DFT results

GaAlO3 [R-3], neutral Al vacancy, 40-atom cell
functional: DFT-PBEsol
mean outward shift of the defect site's first shell of neighbours: 0.189 Å
largest shift of a host atom: 0.287 Å

MgFeF₄ [#65], V_Mg× center, 24-atom cell
functional: DFT-PBEsol
computed widest gap near the Fermi level: 0.804 eV
computed gap between filled and empty levels: 0.164 eV

Ti, (10-10) film, about 11 Å thick, with Al for the outermost Ti
functional: DFT-PBE
mean distance to the nearest neighbour: 2.637 Å
height between the outermost atoms: 9.088 Å
distance from a replaced site to the nearest atom of the rest of the film: 2.667 Å

AgLiS(100) surface [#63], 4.5 Å film
functional: PBE0@PBE
computed band gap: 4.1 eV

Zn₃STe₂(100) surface [#119], 6.3 Å film
functional: DFT-PBEsol
ionization energy: 5.3 eV

V₃Si₄As₂(001) surface [#21], 12.9 Å film
functional: DFT (LDA)
density of states within about 0.2 eV of the Fermi level: 0.589 states/eV per atom

WPBr [R3m], sheet, 2 layers
functional: PBE+D3(BJ)
cleavage energy: 1.2 J/m²

NbTi₃C₄ [#166], P_C center (next to 3 Nb and 3 Ti), 25% P
functional: DFT-PBE
lattice constant a: 3.172 Å
lattice constant c: 32.31 Å
mean distance from the doped site to its 6 nearest neighbours: 2.572 Å
change in volume per atom: 12.10 %

CoNiB [#46], Mn_Co center, 12.5% Mn
functional: DFT-r2SCAN
density of states within about 0.4 eV of the Fermi level: 0.670 states/eV per atom
spin polarisation near the Fermi level: -50.58 %
net spin moment of the cell: 14.57 μB
largest spin moment on one atom: 3.071 μB

NdNi₂Si₂ [#139]
functional: PW91
magnetic moment: 0.7 μB per atom

B2 PdCu
functional: DFT-PBEsol
lattice constant a: 2.962 Å
measured: a = 2.988 Å

211 MAX phase Nb₂AlC(10-10) surface, 5.4 Å film
functional: DFT-r2SCAN
remark: doubtful: it includes the strain energy of another functional's geometry
surface energy: 2.7 J/m²